| Formula | Symmetry | System | Functional | Remark | Result | experiment |
|---|---|---|---|---|---|---|
| Zr6AuBi2 | P31m | Sc substituting for Zr (11-fold site), 1 in 18 | PET-OMat-S (machine-learned potential) | - | substitutional energy -0.19 eV | - |
| Al$_{5}$InP$_{4}$As$_{2}$ | No. 6 | neutral vacancy on the P sublattice (V$_{\mathrm{P}}$) (site 2 of 4), 24-atom cell | DFT (r2SCAN) | - | average outward displacement of the defect's nearest neighbors -0.105 Å; max. displacement of host atoms 0.445 Å | - |
| Al$_{3}$CrLa$_{3}$Ge$_{2}$ | No. 189 | (10$\bar{1}$0) facet, 12.4 Å film | DFT (r2SCAN) | - | surface energy 1.06 J/m^2 | - |
| Al$_{2}$CoRu | No. 25 | neutral vacancy on the Al sublattice (V$_{\mathrm{Al}}$) (next to 6 Al, 2 Co and 6 Ru), 24-atom cell, from the pure elements | DFT-PBEsol | - | defect formation enthalpy ΔH$_{f}$ 4.42 eV | - |
| GaPd$_{2}$Mg | No. 123 | substitutional Cd on the Ga site (Cd$_{\mathrm{Ga}}$), 1 in 8 | DFT (LDA) | - | density of electronic states g(E) within roughly 0.4 eV on either side of the Fermi level 0.381 states/eV per atom | - |
| vysotskite (palladium(II) sulfide) | No. 84 | - | r²SCAN+rVV10 | - | calculated energy gap between occupied and unoccupied states 0.168 eV | - |
| PtMgBa$_{2}$O$_{6}$ | No. 225 | substitutional Sn on the Mg site (Sn$_{\mathrm{Mg}}$), 1 in 4 | r²SCAN+SOC | - | density of electronic states g(E) within roughly 0.4 eV on either side of the Fermi level 0.468 states/eV per atom | - |
| GaInTe$_{2}$ | No. 140 | - | DFT-PBEsol | - | lattice parameter along the a axis 8.264 Å; c-axis length 6.678 Å; ρ$_{calc}$ 6.405 g/cm3; average nearest-neighbor distance ⟨d$_{NN}$⟩ 2.826 Å; shortest interatomic distance 2.655 Å | - |
| α-titanium | - | - | MACE-MPA-0 (machine-learned potential) | - | volume per atom 17.3 Å³ per atom | volume 17.64 Å³/atom (diffraction) |
| Cu$_{3}$Pt$_{3}$Ag$_{2}$ | No. 166 | - | vdW-DF2 | doubtful: it includes the strain energy of another functional's geometry | heat of formation 0.10 eV atom⁻¹ | - |
| Ni$_{3}$Mo | No. 194 | (10$\bar{1}$0) facet, 4.3 Å film | DFT-PBEsol | - | surface energy 2.57 J/m^2 | - |
| silver tetrathiophosphate (Ag$_{3}$PS$_{4}$) | No. 31 | substitutional Sn on the Ag site (Sn$_{\mathrm{Ag}}$) (site 1 of 2), 1 in 12 | hybrid DFT (HSE06) | - | calculated max. energy gap near E$_{F}$ 1.124 eV; calculated energy gap between occupied and unoccupied states 0.000 eV | undoped Ag3PS4 (Pmn21): band gap 2.43 eV (powder, diffuse reflectance) |
| IrNiCuAl | F-43m | (110) surface, 4.1 Å film | hybrid DFT (HSE06) | - | density of electronic states g(E) within roughly 0.2 eV on either side of the Fermi level 0.515 states/eV per atom | - |
| InZnLaMg | No. 216 | - | DFT (LDA) | - | calculated energy gap between occupied and unoccupied states 0.000 eV | - |
| CdKCs$_{2}$F$_{6}$ | No. 12 | - | DFT-PBEsol | - | lattice parameter along the a axis 11.33 Å; b-axis length 6.523 Å; c-axis length 6.574 Å | - |
| copper(II) tungstate (CuWO$_{4}$) | No. 14 | (001) facet, 5.3 Å film | PBEsol+DMFT | not the ground state | largest persistent d-electron local moment in the paramagnet 0.852 μB; max. instantaneous d moment 0.944 μB | - |
| NbTiSc$_{2}$Ge$_{2}$ | No. 115 | substitutional Y on the Sc site (Y$_{\mathrm{Sc}}$), 1 in 8 | vdW-DF3-opt1 | - | density of electronic states g(E) within roughly 0.4 eV on either side of the Fermi level 0.785 states/eV per atom | - |
| Mo$_{3}$TaS$_{4}$Se$_{4}$ | No. 6 | two-dimensional structure, 1 layer | r²SCAN+SOC | doubtful: it includes the strain energy of another functional's geometry | heat of formation -0.90 eV atom⁻¹ | - |
| Mg12PtIn3 | P4/mmm | Cd substituting for In (site 2 of 2), 1 in 6 | SevenNet-l3i5 (machine-learned potential) | - | substitutional energy 0.07 eV | - |
| AgTeI | No. 12 | (010) facet, 6.3 Å film | PET-MAD-S 1.6 (machine-learned potential) | - | surface energy 0.33 J/m^2 | - |
| SnCdRb$_{2}$ | No. 63 | neutral Rb self-interstitial (Rb$_{\mathrm{i}}$), 32-atom cell, from the pure elements | r²SCAN+D3(BJ) | doubtful: it includes the strain energy of another functional's geometry | defect formation enthalpy ΔH$_{f}$ 0.92 eV | - |
| MoSSe | Pnnm | sheet, 1 layer | DFT (LDA) | - | calculated band gap 1.68 eV | MoSSe (P3m1): optical gap 1.68 eV (film, 1 layer, photoluminescence) |
| CuMo | No. 123 | - | PET-OMAD-S (machine-learned potential) | - | heat of formation 0.22 eV atom⁻¹ | - |
| Lu2TaNbO8 | C2 | - | DFT (r2SCAN) | - | hole effective mass (harmonic mean over directions) 1.800 m0; energy relative to the composition-weighted average of LuTaO$_{4}$ and LuNbO$_{4}$ in their C2/c forms 0.264 meV/atom | - |
| AuZr$_{2}$B$_{2}$ | No. 65 | (110) facet, 9.1 Å film | r²SCAN+SOC | - | E$_{vac}$ − E$_{F}$ 3.31 eV | - |
| α-TeO2 | P41212 | Ga substituting for Te, 1 in 8 | DFT (r2SCAN) | - | lattice parameter along the a axis 4.885 Å; c-axis length 7.566 Å; mean distance between the dopant and its 4 nearest neighbours 1.853 Å; relative change in mean atomic volume -0.493 % | - |
| Ca$_{2}$SrTe$_{3}$ | No. 71 | (010) facet, 6.4 Å film | optB88-vdW | - | ionization energy 4.94 eV | - |
| NiFe$_{3}$ | No. 223 | substitutional Pt on the Ni site (Pt$_{\mathrm{Ni}}$), 12.5% Pt | DFT (r2SCAN) | - | lattice parameter along the a axis 4.560 Å; mean distance between the dopant and its 12 nearest neighbours 2.602 Å; relative change in mean atomic volume 1.637 % | - |
| Ga$_{2}$MgSrBaAs$_{4}$ | No. 8 | - | WC | doubtful: it includes the strain energy of another functional's geometry | heat of formation -0.76 eV atom⁻¹ | - |
| chalcopyrite GaInSb$_{2}$ | - | (110) facet, 6.7 Å film | HSE03 | - | calculated band gap 0.53 eV | bulk Ga0.5In0.5Sb (alloy, F-43m): band gap 0.43 eV |
| Sn2Si5CGe6 | P1 | neutral Si vacancy (site 5 of 5), 28-atom cell | DFT-PBEsol | - | average outward displacement of the defect's nearest neighbors -0.518 Å; max. displacement of host atoms 1.890 Å | - |
| Co2Pt5Ni3 | C2/m | (100) surface, 16.3 Å film | DFT (r2SCAN) | - | surface energy 2.30 J/m^2 | - |